Simulation summary

## InBP2 [R3m]
PET-OMAD-S (machine-learned potential) results
formation energy: 0.12 eV per atom

## L12 In3Sc
r2SCAN+rVV10 results
remark: doubtful: it includes the strain energy of another functional's geometry
formation energy: -0.42 eV per atom

## In2BPAs2 [I-4m2]
SevenNet-0 (machine-learned potential) results
formation energy: 0.03 eV per atom

## beta-Pd3Mg
r2SCAN results
formation energy: -0.47 eV per atom

## Sc3YSb4 [Pm-3m]
PBEsol results
formation energy: -1.01 eV per atom

## InRh2Ti [Fm-3m]
LDA results
formation energy: -0.69 eV per atom

## WNb2CN2 [P3m1]
r2SCAN results
formation energy: -0.89 eV per atom

## RhCuAl4 [I422]
optB88-vdW results
formation energy: -0.44 eV per atom

## TaHfSi [Ima2]
MACE-MPA-0 (machine-learned potential) results
formation energy: -0.64 eV per atom

## NbTiN2 [P-6m2]
PBEsol results
formation energy: -1.58 eV per atom

## IrLaSi3 [I4mm]
r2SCAN+rVV10 results
remark: doubtful: it includes the strain energy of another functional's geometry
formation energy: -0.91 eV per atom

## TiZrNb2N4 [P4mm]
r2SCAN results
formation energy: -1.51 eV per atom

## MoTaCO [P3m1]
RPBE results
remark: doubtful: it includes the strain energy of another functional's geometry
formation energy: -0.69 eV per atom

## CuAgSb2 [P-3m1]
PET-OMat-S (machine-learned potential) results
formation energy: 0.06 eV per atom

## NbSiC [P4/nmm]
PBEsol results
formation energy: -0.16 eV per atom

## TiRu2 [I4/mcm]
PBE results
remark: doubtful: it includes the strain energy of another functional's geometry
formation energy: 0.10 eV per atom

## Nb2CAs MAX phase
PBEsol results
formation energy: -0.75 eV per atom

## GaBP2 [P3m1]
PBEsol results
formation energy: -0.15 eV per atom

## Ni3Sn2O2 [R-3m]
PW91 results
remark: doubtful: it includes the strain energy of another functional's geometry
formation energy: -0.51 eV per atom

## Ta2ZrC3 [P-3m1]
PBE results
remark: doubtful: it includes the strain energy of another functional's geometry
formation energy: -0.78 eV per atom

## MoTiGe2Si2 [F222]
PET-MAD-S 1.6 (machine-learned potential) results
formation energy: -0.34 eV per atom

## InSc2N3 [P-3m1]
PET-MAD-S 1.6 (machine-learned potential) results
formation energy: -1.46 eV per atom

## rock-salt strontia [Fm-3m]
LDA results
formation energy: -3.11 eV per atom
experimental value: formation enthalpy -141.1 kcal/mol (298 K)

## ordered Hf0.5Ti0.5N [P4/mmm], periodic 1/1 multilayer
PBEsol results
formation energy: -1.86 eV per atom

## VTiSiGe [Cmm2]
PET-OMAD-S (machine-learned potential) results
formation energy: -0.41 eV per atom

## CuIrWTi [P4mm]
r2SCAN results
formation energy: -0.17 eV per atom

## Cd2BaP2 [P-3m1]
PET-OMat-S+D3(BJ) (machine-learned potential) results
formation energy: -0.59 eV per atom

## Zn2HgS3 [P3m1]
PBEsol results
formation energy: -0.57 eV per atom

## ordered Cs0.25Rb0.75Br [Pm-3m]
LDA results
formation energy: -2.17 eV per atom

## cubic BaCl2 [Fm-3m]
LDA results
formation energy: -2.81 eV per atom
experimental value: BaCl2 (Pnma): formation enthalpy -858.5 kJ/mol (298 K, experimental value from the JANAF tables)

## InBPSb [P3m1]
PET-OMAD-S (machine-learned potential) results
formation energy: 0.13 eV per atom

## Mo2W [P-3m1]
SevenNet-0 (machine-learned potential) results
formation energy: -0.02 eV per atom